Calculated properties

## GaLa<sub>3</sub>N (space group R-3c)
r²SCAN results
V/N: 26.0 Å^3/atom

## IO2F (space group C2)
r²SCAN results
V/N: 16.4 Å^3/atom

## SnAsTe (space group R-3m)
rVV10 results
V/N: 32.2 Å^3/atom

## Zn4Ga4Mo3O16 (space group P63mc)
r²SCAN results
V/N: 10.7 Å^3/atom

## MgAl2Ge2 (space group P-3m1)
GGA-PBEsol results
V/N: 19.5 Å^3/atom

## BaB<sub>3</sub>C<sub>3</sub> (space group P-62m)
r²SCAN results
V/N: 14.1 Å^3/atom

## Na<sub>2</sub>Cs<sub>6</sub>Te (space group Fm-3m)
r2SCAN+rVV10 results
V/N: 85.8 Å^3/atom

## Na2TaSbO6 (space group P21/c)
r²SCAN results
V/N: 11.5 Å^3/atom

## TlCsC<sub>4</sub>O<sub>4</sub> (space group I-4m2)
r²SCAN results
V/N: 18.8 Å^3/atom

## T2-Mo<sub>5</sub>SiB<sub>2</sub>
r²SCAN results
V/N: 12.6 Å^3/atom
expt.: volume = 12.47 Å³/atom (diffraction)

## Cs2CdTiSe4 (space group Fddd)
r²SCAN results
V/N: 36.6 Å^3/atom

## InPt<sub>2</sub>Y (space group P6<sub>3</sub>/mmc)
GGA-PBEsol results
V/N: 19.7 Å^3/atom

## TcAgO<sub>3</sub> (space group Pm-3m)
r²SCAN results
V/N: 11.5 Å^3/atom

## MnLiO<sub>2</sub> (space group Pmmn)
r2SCAN+U results
V/N: 9.2 Å^3/atom
expt.: volume = 9.26 Å³/atom (diffraction)

## Ti<sub>2</sub>RbO<sub>2</sub>F<sub>5</sub> (space group Pmmm)
r²SCAN results
V/N: 14.9 Å^3/atom

## CdMgLi (space group P3m1)
r²SCAN results
V/N: 19.5 Å^3/atom

## Mg<sub>2</sub>BaAs<sub>2</sub> (space group I4/mmm)
r²SCAN results
V/N: 25.9 Å^3/atom

## AgCa<sub>2</sub>LiAs<sub>2</sub> (space group Pmc2<sub>1</sub>)
r²SCAN results
V/N: 21.1 Å^3/atom

## double perovskite CuBiCs<sub>2</sub>Br<sub>6</sub>
r2SCAN+rVV10 results
V/N: 32.9 Å^3/atom

## SrS<sub>3</sub> (space group Pmmn)
r²SCAN results
V/N: 25.6 Å^3/atom

## Ti<sub>2</sub>K<sub>3</sub>O<sub>4</sub>F<sub>3</sub> (space group Fmm2)
r2SCAN+rVV10 results
V/N: 13.5 Å^3/atom

## RbSeO<sub>2</sub>F (space group Pc)
r²SCAN results
V/N: 18.4 Å^3/atom

## IrV<sub>3</sub>B<sub>4</sub> (space group Pmmm)
r²SCAN results
V/N: 9.2 Å^3/atom

## Ge<sub>4</sub>Ir<sub>2</sub>S<sub>5</sub> (space group Cmc2<sub>1</sub>)
r²SCAN results
V/N: 18.2 Å^3/atom

## RbN<sub>3</sub> (space group R-3m)
r2SCAN+rVV10 results
V/N: 22.9 Å^3/atom

## Pd<sub>6</sub>K<sub>3</sub>B<sub>2</sub> (space group R-3m)
r²SCAN results
V/N: 20.2 Å^3/atom

## NbHoC<sub>2</sub> (space group Fd-3m)
r²SCAN results
V/N: 13.1 Å^3/atom

## CsB<sub>2</sub>C<sub>4</sub> (space group P-6m2)
r²SCAN results
V/N: 18.6 Å^3/atom

## NbWO<sub>6</sub>H (space group P1)
r²SCAN results
V/N: 12.6 Å^3/atom

## CaCdSe<sub>4</sub>C<sub>4</sub>N<sub>4</sub> (space group C2)
r²SCAN results
V/N: 21.2 Å^3/atom

## YGe<sub>2</sub> (space group I4<sub>1</sub>/amd)
r²SCAN results
V/N: 21.6 Å^3/atom

## GaAcLi<sub>2</sub> (space group Fm-3m)
r2SCAN+rVV10 results
V/N: 22.2 Å^3/atom